Computed values

compound  symmetry  method  longitudinal sound velocity v_l (polycrystalline average) [km s⁻¹]  v_t (polycrystal) [km s⁻¹]  elastic Debye temperature [K]  expt.
Zn4SeS3  No. 160  r2SCAN, from the elastic constants  5.19  2.77  333  -
monoclinic Sr2SiO4  -  r2SCAN, from the elastic constants  5.91  3.31  453  -
diopside (CaMgSi2O6)  C2/c  r2SCAN, from the elastic constants  8.08  4.74  699  longitudinal speed of sound = 7700 m/s (diopside, 298 K, average over crystal directions), transverse speed of sound = 4.51 km/s (pyroxene (diopside)), Debye temperature = 668 K (single crystal, from elastic constants, mean sound speed from measured single-crystal elastic constants)
ZnAg2SiS4  No. 7  r2SCAN, from the elastic constants  4.65  2.17  263  -
Sc2ZnS4 thiospinel  -  r2SCAN, from the elastic constants  6.36  3.37  408  -
Suzuki-type MgNa6Cl8  -  r2SCAN, from the elastic constants  4.54  2.66  307  -
SrZr4(AsO4)6  R-3  r2SCAN, from the elastic constants  5.05  3.09  398  -
Al2Ge2O7  C2/c  r2SCAN, from the elastic constants  7.17  4.06  591  -
AgZn2InTe4  I-42m  r2SCAN+rVV10, from the elastic constants  3.53  1.77  187  -
ZrSiO4  I41/amd  r2SCAN, from the elastic constants  8.92  4.79  708  longitudinal speed of sound = 8.935 km/s (zircon, single crystal, 298 K, Hill average from single-crystal elastic constants, ultrasonic pulse), transverse speed of sound = 4.828 km/s (zircon, single crystal, 298 K, Hill average from single-crystal elastic constants, ultrasonic pulse), Debye temperature = 725 K (zircon, from elastic constants set iii)
NaCl-type YbTe  -  r2SCAN, from the elastic constants  3.22  1.96  202  -
Ni3Ca2O8  No. 12  r2SCAN, from the elastic constants  7.16  3.69  549  -